ZrO2 (zirconium dioxide) in Pca2_1 by PET-OMAD-S (machine-learned potential) → volume 11 Å³ per atom [lab value: volume = 11.28 Å³/atom (diffraction)]
YB6 (yttrium hexaboride) in Pm-3m by DFT-PBEsol → volume 10 Å³ per atom
Sn2SiGe3 in P3m1, +1.5% biaxial strain in the (0001) plane by r²SCAN+rVV10 → volume 27 Å³ per atom
half-Heusler niobium iron antimonide by DFT-PBE → volume 18 Å³ per atom
tetragonal BiOCl in P4/nmm by SevenNet-l3i5+D3(BJ) (machine-learned potential) → volume 19 Å³ per atom [lab value: volume = 18.59 Å³/atom (diffraction)]
Mo4S3Se4Te in Cm, +1.6% uniaxial strain parallel to [010] by r²SCAN+D3(BJ) → volume 20 Å³ per atom
TiSiO4 (titanium orthosilicate) in Cmmm, -2.25% uniaxial strain parallel to [100] by MACE-MPA-0+D3(BJ) (machine-learned potential) → volume 9 Å³ per atom
Al3AuGdBa in Fddd by PBE+U → volume 25 Å³ per atom
gray tin (tin) by GFN1-xTB (tight binding) → volume 34 Å³ per atom [lab value: volume = 34.19 Å³/atom (diffraction)]
WTaS2Se2 in P3m1, -0.75% uniaxial strain parallel to [11-20] by PBE+D3(BJ) → volume 19 Å³ per atom
h-ScN in P63/mmc by MS2 → volume 13 Å³ per atom [lab value: ScN (Fm-3m): volume = 11.39 Å³/atom (diffraction)]
Cd4SSeTe2 in Pm, under 1 GPa pressure by DFT-PBEsol → volume 30 Å³ per atom
TaHfSr2O6 in I4/m by DFT-PBEsol → volume 13 Å³ per atom
TaNbO5 in P21/m by DFT-PBE → volume 14 Å³ per atom
PtCdAs2 in R3m by DFT-PBE → volume 25 Å³ per atom
TiCrN2 in P4/mmm by DFT-PBE → volume 9 Å³ per atom
YAl3N4 in Pm-3m by DFT-PBEsol → volume 10 Å³ per atom
MgLiSn in F-43m by PET-OMat-S (machine-learned potential) → volume 22 Å³ per atom
rock-salt TiN in Fm-3m, +1.5% biaxial strain in the (001) plane by DFT-PBEsol → volume 10 Å³ per atom [lab value: unstrained TiN (Fm-3m): volume = 9.51 Å³/atom (diffraction)]
In2Au3 in C2/m by DFT-PBEsol → volume 19 Å³ per atom
gamma-silicon nitride, (001) biaxial strain, ε = +1% by PET-OMat-S (machine-learned potential) → volume 9 Å³ per atom [lab value: unstrained Si3N4 (P63/m): volume = 10.39 Å³/atom (200 K, diffraction)]
Ni6PtFe in Cmcm, (010) biaxial strain, ε = +1.5% by EAM (force field) → volume 11 Å³ per atom
Co6ZnGeC2 in P4/mmm, +0.8% biaxial strain in the (001) plane by DFT (LDA) → volume 10 Å³ per atom
Al5P2As3 in R3m by SevenNet-l3i5+D3(BJ) (machine-learned potential) → volume 22 Å³ per atom
RuVO3 in R3c by PET-OMat-S (machine-learned potential) → volume 10 Å³ per atom
Sn2Ni3PdSi2 in Pm by DFT-PBEsol → volume 15 Å³ per atom
CdMg3O4 in Pm-3m, (111) biaxial strain, ε = -1.5% by DFT-PBE → volume 11 Å³ per atom
ZnCdSSe in Pmm2 by DFT (r2SCAN) → volume 24 Å³ per atom
B1 lanthanum monosulfide by DFT-PBEsol → volume 24 Å³ per atom [lab value: volume = 24.24 Å³/atom (diffraction)]
Bi4Nb3Ta in Pmm2 by DFT-PBE → volume 24 Å³ per atom
GaInYSb3 in C2/m by DFT-PBEsol → volume 26 Å³ per atom
B1 barium telluride, +2.4% uniaxial strain parallel to [001] by DFT (r2SCAN) → volume 45 Å³ per atom [lab value: unstrained BaTe (Fm-3m): volume = 42.62 Å³/atom (diffraction)]